Calculated properties

Sc5AlGaN7 (#160), -1% biaxial strain parallel to (0001) by DFT-r2SCAN -> volume per atom 10.5 Å³/atom
TaP (#109), +1.5% biaxial strain parallel to (100) by DFT-PBEsol -> volume per atom 15.7 Å³/atom
AlB5N5As (#187) by rev-vdW-DF2 -> volume per atom 11.3 Å³/atom
HfTiAs (#189) by PET-OMAD-S (machine-learned potential) -> Hill-averaged shear modulus G_H 66.24 GPa, Young's modulus E in the Hill approximation 168.9 GPa, c11 209.2 GPa, c12 69.51 GPa, c13 97.80 GPa, c33 178.1 GPa
AgCuHgSnTe4 (I-4), -3% uniaxial strain along [100] by DFT-r2SCAN -> energy relative to the unstrained structure 2.559 meV per atom, σ (uniaxial, tension positive) -0.810 GPa
V2Cu (#69) by WC -> mean density of states in a window of roughly ±0.2 eV centred on E_F 0.803 states/eV per atom, mean Fermi velocity ⟨v_F⟩ 3.364 10⁵ m/s, Hill-averaged shear modulus G_H 58.95 GPa, Young's modulus E in the Hill approximation 159.9 GPa, Voigt-Reuss-Hill Poisson ratio ν_VRH 0.356, v_L (polycrystal) 5.996 km s⁻¹
Al4ZrTiO10 (#38) by HSE06+BSE -> E_B of the lowest-lying direct exciton 1.291 eV, optical gap (lowest bright exciton) 4.180 eV, BSE refractive index at 589 nm 2.007
Y3LuSc2O9 (#156) by DFT-r2SCAN -> m_h* (harmonic average over directions) 1.250 m_0
Mn2NiMoO6 (#146), at p = 4 GPa by SOGGA11 -> magnetic moment per atom 0.78 μB per atom
Nb2V2Pt (#6), 55% unlike-species pairs, Pm ordering by DFT-PBEsol -> mean density of states in a window of roughly ±0.4 eV centred on E_F 1.122 states/eV per atom, relative energy vs. P2/m ordering 9.478 meV per atom
C12H12Cl4AuN2 (#2), at p = 0.5 GPa by r²SCAN+D3(BJ) -> mean density of states in a window of roughly ±0.4 eV centred on E_F 0.117 states/eV per atom
ilmenite-type ZnSnO3, uniaxially strained by -3% along [0001], zero transverse strain by r²SCAN0 -> calculated lowest direct bandgap 4.744 eV [observed: unstrained ZnSnO3 (R-3): optical gap 3.7 eV (at an unstated temperature, by optical absorption)]
Ba2MnO3 (P-3m1), at 16 GPa by HSE03 -> largest local magnetic moment (spin contribution) 4.545 Bohr magnetons
Li2CdSiSe4 (Pmn21) by evGW0@PBEsol -> calculated lowest direct bandgap 3.344 eV, median optical excitation energy 7.311 eV
MgFeSn (#129), ↑↑ spin arrangement by PBEsol+SOC -> largest local magnetic moment (spin contribution) 2.265 Bohr magnetons, maximum absolute site-resolved orbital moment m_orb 0.100 Bohr magnetons
Mg2CdZnSe4 (#8) by DFT-r2SCAN -> volume per atom 25.9 Å³/atom